Calculated properties

At the r2SCAN level, CoGeMnZn [F-43m] shows a volume per atom of 12.6 Å³ per atom. At the r2SCAN level, LaPSbSn [P4/nmm] shows a magnetic moment of 0.00 Bohr magnetons per atom. According to r2SCAN, ORa2Se [Pmmn] (species: O2 Se) has a ΔE for O2 release of 10.11 eV per molecule, a first-step weight loss due to O2 release of 2.9 %, an energy to release solid Se of 4.49 eV per Se atom and a relative mass loss Δm/m0 for the first Se removal step of 14.4 %. According to r2SCAN, Li8SnSi [P4/m] has a magnetic moment of 0.00 Bohr magnetons per atom. According to PBE, RbMnBr2Cl2 [R-3] has a largest atomic magnetic moment of 3.46 Bohr magnetons, a Js of 0.23 T and a ferromagnetic stabilization energy relative to the lowest competing magnetic order of 57 meV per magnetic atom. According to PBE, MoReAlGe3 [P4/nmm] has a magnetic moment of 0.00 Bohr magnetons per atom. According to HSE06, F6Fr2Ti [R-3m] has a computed minimum vertical gap between the valence and conduction bands of 7.31 eV, a density of 5.12 g/cm3 and an energy relative to the most stable decomposition products of 6 meV per atom. According to r²SCAN+U, LiNi2MnO4 [C2/c] has a formation energy of -1.66 eV atom⁻¹. At the r2SCAN level, MnCo2 [I4/mmm] shows a largest atomic magnetic moment of 3.42 Bohr magnetons, a Js of 2.35 T, a magnitude of the spin polarization at the Fermi level of 23 % and a ferromagnetic stabilization energy relative to the lowest competing magnetic order of 263 meV per magnetic atom. According to r²SCANh, BaBi2O4 [P63/mmc] has a formation energy of -1.68 eV atom⁻¹. At the r²SCAN+U+rVV10 level, Br4Fe2O [C2/m] shows a largest atomic magnetic moment of 3.47 Bohr magnetons, a Js of 0.00 T and a ferromagnetic stabilization energy relative to the lowest competing magnetic order of -225.1 meV per magnetic atom. At the r2SCAN level, K2CoMnO4 [I-4] shows a formation energy of -1.71 eV atom⁻¹. At the r²SCAN+D4 level, Ge2As2Te5 [P-3m1] shows a volume per atom of 28.4 Å³ per atom. At the HSE06 level, KNaO [Cmcm] shows a computed band gap of 2.83 eV. According to r²SCAN linear response, mean field, low-temperature phase MnBi [P63/mmc] (transition: Curie) has a linear-response mean-field estimate of the Curie point of 756 K. According to r²SCAN+rVV10, CrSCl (chromium sulfide chloride) [P-3] has a density of 3.44 g/cm3, an energy relative to the most stable decomposition products of 18 meV per atom and an atomisation energy per atom of 3.99 eV atom⁻¹. According to r²SCAN+rVV10, Ba2MnO4 [I4/mmm] has a formation energy of -2.74 eV atom⁻¹. According to r2SCAN, AgGdPd6 [P4/mmm] (remark: the magnetic order is undecided) has a largest atomic magnetic moment of 7.01 Bohr magnetons, a Js of 0.00 T, a magnitude of the spin polarization at the Fermi level of 0.0 % and a ferromagnetic stabilization energy relative to the lowest competing magnetic order of -1 meV per magnetic atom. According to r2SCAN, Co3Pt [Pmmn] has a largest atomic magnetic moment of 2.05 Bohr magnetons, a Js of 1.46 T, a magnitude of the spin polarization at the Fermi level of 51 % and a ferromagnetic stabilization energy relative to the lowest competing magnetic order of 112 meV per magnetic atom. Measurements on Co3Pt (phase not stated) find a saturation magnetisation of 1.382 T. According to r²SCAN+rVV10, GdGeKSe4 [P21] has a magnetic moment of 0.00 Bohr magnetons per atom. According to r2SCAN, Cs2AgF4 [Cmce] (remark: the magnetic order is undecided) has a largest atomic magnetic moment of 0.56 Bohr magnetons, a Js of 0.08 T and a ferromagnetic stabilization energy relative to the lowest competing magnetic order of 0.0 meV per magnetic atom. In experiments on it, the saturation moment per atom is 0.1286 μB (saturation magnetization). At the r²SCAN+U level, Cr3F9K2 [Cmmm] shows a formation energy of -2.93 eV atom⁻¹. According to r²SCAN+rVV10, RbZn2SbAs [P4/mmm] has a volume per atom of 25.8 Å³ per atom. According to r²SCAN+U+rVV10, MoCl4 [P2/c] has a volume per atom of 25.1 Å³ per atom.